DFT results

With DFT (PBEsol), we obtain for C incorporated on the N sublattice (CN) (site 2 of 4) in TaMoN2 (P3m1, No. 156) (1 in 16) a DOS near EF (about ±0.4 eV) of 0.291 states/eV per atom.
Measurements on CrCl3 (R-3) find an optical gap of 1.76 eV (single crystal, low-temperature absorbance). Calculations on rhombohedral CrCl3 with hybrid DFT (HSE06) yield a calculated energy gap of 3.83 eV.